Within PET-OMAD-S (machine-learned potential), AuCuSn2 [P-3m1] is found to have a C44 of 36.44 GPa. Fe$_{2}$CoNi [P4/mmm] was studied in MACE-MPA-0 (machine-learned potential), where its C44 equals 111.0 GPa and its Poisson's ratio (Voigt–Reuss–Hill average) equals 0.336. Al$_{4}$AsP$_{3}$O$_{16}$ [I$\bar{4}$] was studied in MACE-MPA-0+D3(BJ) (machine-learned potential), where its C44 equals 16.44 GPa, its Γ-point frequency of the computational cell's topmost phonon branch equals 1150 1/cm, its mixing energy relative to AlAsO$_{4}$ and AlPO$_{4}$ in the I$\bar{4}$ structure equals 0.662 meV atom⁻¹, its Poisson's ratio (Voigt–Reuss–Hill average) equals 0.109, its isotropic aggregate V$_{P}$ equals 4.438 km/s and its transverse acoustic velocity v$_{T}$ in polycrystalline form equals 2.940 km/s. ordered Sc$_{0.5}$In$_{0.5}$N [P3m1] was studied in PET-OMAD-S (machine-learned potential), where its C44 equals 65.56 GPa. rhombohedral lithium metaniobate [R3c] was studied in GGA-PBEsol, where its C44 equals 58.57 GPa, its Poisson's ratio (Voigt–Reuss–Hill average) equals 0.260, its isotropic aggregate V$_{P}$ equals 6.556 km/s, its transverse acoustic velocity v$_{T}$ in polycrystalline form equals 3.736 km/s and its Θ$_{D}$ (elastic) equals 564.2 K. In the lab, LiNbO3 (R3c) shows a C44 of 60.2 GPa, a Poisson's ratio of 0.25, a longitudinal speed of sound of 6.57 km/s (acoustic velocity for backward Brillouin scattering), a transverse speed of sound of 3.777 km/s (trigonal, single crystal, 293 K, Hill average of single-crystal constants, adiabatic, resonance) and a Debye temperature of 503 K. Within SevenNet-l3i5 (machine-learned potential), Ru3Ga [P63/mmc] is found to have a C44 of 6.91 GPa, a Poisson's ratio (Voigt–Reuss–Hill average) of 0.479, an isotropic aggregate V$_{P}$ of 4.946 km/s, a transverse acoustic velocity v$_{T}$ in polycrystalline form of 0.992 km/s and a Θ$_{D}$ (elastic) of 139.7 K. ordered Si$_{1.5}$Ge$_{0.5}$C [I$\bar{4}$m2] was studied in PET-OMAD-S (machine-learned potential), where its C44 equals 104.5 GPa. Within PET-OMat-S (machine-learned potential), Hf$_{2}$PtNiSn$_{2}$ [R3m] is found to have a C44 of 72.58 GPa, a Poisson's ratio (Voigt–Reuss–Hill average) of 0.273, an isotropic aggregate V$_{P}$ of 4.416 km/s, a transverse acoustic velocity v$_{T}$ in polycrystalline form of 2.466 km/s and a Θ$_{D}$ (elastic) of 299.2 K. Within SevenNet-l3i5 (machine-learned potential), ScAl$_{2}$InO$_{6}$ [R3] is found to have a C44 of 87.11 GPa, a Γ-point frequency of the computational cell's topmost phonon branch of 671.1 1/cm, a mixing energy relative to ScIn$_{3}$O$_{6}$ and ScAl$_{3}$O$_{6}$ in the R3 structure of 19.13 meV atom⁻¹, a Poisson's ratio (Voigt–Reuss–Hill average) of 0.275, an isotropic aggregate V$_{P}$ of 7.705 km/s and a transverse acoustic velocity v$_{T}$ in polycrystalline form of 4.293 km/s. ordered GaTe$_{0.5}$Se$_{0.5}$ [P$\bar{6}$m2] was studied in PET-OMat-S+D3(BJ) (machine-learned potential), where its C44 equals 9.14 GPa. HfZr$_{2}$N$_{3}$ [I4/mmm] was studied in PET-OMat-S (machine-learned potential), where its C44 equals 100.7 GPa. PdNiGeSi [Pmm2] was studied in SevenNet-0 (machine-learned potential), where its C44 equals 17.28 GPa, its Poisson's ratio (Voigt–Reuss–Hill average) equals 0.440, its isotropic aggregate V$_{P}$ equals 4.684 km/s, its transverse acoustic velocity v$_{T}$ in polycrystalline form equals 1.534 km/s and its Θ$_{D}$ (elastic) equals 216.3 K. Au2CuSn3 [R-3c] was studied in PET-OMAD-S (machine-learned potential), where its C44 equals 28.21 GPa. Ag5CuSn6 [R-3] was studied in PET-OMAD-S (machine-learned potential), where its C44 equals 26.66 GPa, its Γ-point frequency of the computational cell's topmost phonon branch equals 196.9 1/cm and its Poisson's ratio (Voigt–Reuss–Hill average) equals 0.399. Within EAM (force field), Fe$_{2}$CoPd [P4/mmm] is found to have a C44 of 98.42 GPa. Within PET-OMAD-S (machine-learned potential), Pt$_{6}$Ge$_{2}$Si [P$\bar{6}$] is found to have a C44 of 73.14 GPa. Hg2SSe [P3m1] was studied in GGA-PBEsol, where its C44 equals 11.98 GPa, its Poisson's ratio (Voigt–Reuss–Hill average) equals 0.381, its isotropic aggregate V$_{P}$ equals 3.092 km/s, its transverse acoustic velocity v$_{T}$ in polycrystalline form equals 1.357 km/s and its Θ$_{D}$ (elastic) equals 151.8 K. Within SevenNet-l3i5 (machine-learned potential), Pd$_{2}$Ni$_{3}$ [I4/mmm] (remark: doubtful: it relaxed to a cell whose proportions differ from the given one's by over 8%) is found to have a C44 of 47.91 GPa. Within PET-OMat-S (machine-learned potential), TiNbCN [P-6m2] is found to have a C44 of 128.1 GPa and a Poisson's ratio (Voigt–Reuss–Hill average) of 0.354. Experiment gives TiNbCN (alloy, Fm-3m) a Poisson's ratio of 0.22 (sound velocity). ordered Al$_{0.2}$In$_{0.4}$Ga$_{0.4}$P [I$\bar{4}$m2] was studied in PET-OMAD-S (machine-learned potential), where its C44 equals 47.49 GPa, its Γ-point frequency of the computational cell's topmost phonon branch equals 429.0 1/cm and its mixing energy relative to In$_{3}$Ga$_{2}$P$_{5}$ and Al$_{3}$Ga$_{2}$P$_{5}$ in the I$\bar{4}$m2 structure equals 6.009 meV atom⁻¹. ordered Ta$_{0.5}$Nb$_{0.5}$C [P$\bar{6}$m2] was studied in PET-OMAD-S (machine-learned potential), where its C44 equals 80.27 GPa, its Poisson's ratio (Voigt–Reuss–Hill average) equals 0.304, its isotropic aggregate V$_{P}$ equals 6.235 km/s, its transverse acoustic velocity v$_{T}$ in polycrystalline form equals 3.311 km/s and its Θ$_{D}$ (elastic) equals 490.5 K. CuAu-type CGSe was studied in LDA (remark: doubtful), where its C44 equals 44.60 GPa, its Poisson's ratio (Voigt–Reuss–Hill average) equals 0.318, its isotropic aggregate V$_{P}$ equals 4.553 km/s, its transverse acoustic velocity v$_{T}$ in polycrystalline form equals 2.352 km/s and its Θ$_{D}$ (elastic) equals 283.6 K. Measurements on CuGaSe2 (chalcopyrite, I-42d) find a Debye temperature of 262 K (calorimetric, 0 K value, low-temperature specific heat). GaAl4P3Sb2 [R3m] was studied in SevenNet-0+D3(BJ) (machine-learned potential), where its C44 equals 15.17 GPa, its Poisson's ratio (Voigt–Reuss–Hill average) equals 0.349, its Vickers hardness (empirical model) equals 3.352 GPa, its isotropic aggregate V$_{P}$ equals 5.103 km/s, its transverse acoustic velocity v$_{T}$ in polycrystalline form equals 2.457 km/s and its Θ$_{D}$ (elastic) equals 288.2 K. ordered Mg$_{0.25}$Hg$_{0.75}$S [P3m1] was studied in MACE-MPA-0 (machine-learned potential), where its C44 equals 12.05 GPa, its Γ-point frequency of the computational cell's topmost phonon branch equals 308.1 1/cm, its Poisson's ratio (Voigt–Reuss–Hill average) equals 0.364, its isotropic aggregate V$_{P}$ equals 3.364 km/s, its transverse acoustic velocity v$_{T}$ in polycrystalline form equals 1.554 km/s and its Θ$_{D}$ (elastic) equals 175.8 K. Within LDA, calcium molybdenum oxide [I4$_{1}$/a] is found to have a C44 of 36.03 GPa, a Poisson's ratio (Voigt–Reuss–Hill average) of 0.323, an isotropic aggregate V$_{P}$ of 5.660 km/s, a transverse acoustic velocity v$_{T}$ in polycrystalline form of 2.896 km/s and a Θ$_{D}$ (elastic) of 420.1 K. Measurements on it find a C44 of 36.91 GPa (single crystal), a Poisson's ratio of 0.286 (tetragonal, single crystal, 298 K, Hill average of single-crystal constants, adiabatic, ultrasonic pulse), a longitudinal speed of sound of 5.601 km/s (tetragonal, single crystal, 298 K, Hill average of single-crystal constants, adiabatic, ultrasonic pulse), a transverse speed of sound of 3.066 km/s (tetragonal, single crystal, 298 K, Hill average of single-crystal constants, adiabatic, ultrasonic pulse) and a Debye temperature of 432.8 K (298 K, from elastic constants, Hill average from single-crystal elastic constants, ultrasonic pulse). Within MACE-MPA-0 (machine-learned potential), Mn2SbBi [P-6m2] is found to have a C44 of 56.36 GPa. ordered CdGe$_{0.5}$Si$_{0.5}$O$_{3}$ [R3] was studied in SevenNet-0+D3(BJ) (machine-learned potential), where its C44 equals 30.66 GPa, its Γ-point frequency of the computational cell's topmost phonon branch equals 715.5 1/cm, its Poisson's ratio (Voigt–Reuss–Hill average) equals 0.360, its isotropic aggregate V$_{P}$ equals 6.053 km/s, its transverse acoustic velocity v$_{T}$ in polycrystalline form equals 2.833 km/s and its Θ$_{D}$ (elastic) equals 426.4 K. thallium gallium ditelluride [I4/mcm] was studied in BLYP, where its C44 equals 8.91 GPa, its Poisson's ratio (Voigt–Reuss–Hill average) equals 0.293, its isotropic aggregate V$_{P}$ equals 2.325 km/s, its transverse acoustic velocity v$_{T}$ in polycrystalline form equals 1.258 km/s and its Θ$_{D}$ (elastic) equals 126.6 K. As measured, TlGaTe2 (I4/mcm) has a Debye temperature of 155 K (TlSe type). Within rVV10, ordered HfSSe$_{0.5}$Te$_{0.5}$ [P3m1] is found to have a C44 of 9.98 GPa and a Poisson's ratio (Voigt–Reuss–Hill average) of 0.243. Hf$_{6}$NbN$_{7}$ [R$\bar{3}$m] was studied in PET-OMAD-S (machine-learned potential), where its C44 equals 203.2 GPa and its Poisson's ratio (Voigt–Reuss–Hill average) equals 0.247. ordered In$_{0.5}$Ga$_{0.5}$S$_{0.25}$Se$_{0.75}$ [P3m1] was studied in SevenNet-l3i5+D3(BJ) (machine-learned potential), where its C44 equals 6.42 GPa. HfZrCrN$_{3}$ [I4mm] was studied in PET-OMat-S (machine-learned potential), where its C44 equals 99.29 GPa, its Poisson's ratio (Voigt–Reuss–Hill average) equals 0.266, its isotropic aggregate V$_{P}$ equals 6.671 km/s, its transverse acoustic velocity v$_{T}$ in polycrystalline form equals 3.764 km/s and its Θ$_{D}$ (elastic) equals 558.5 K.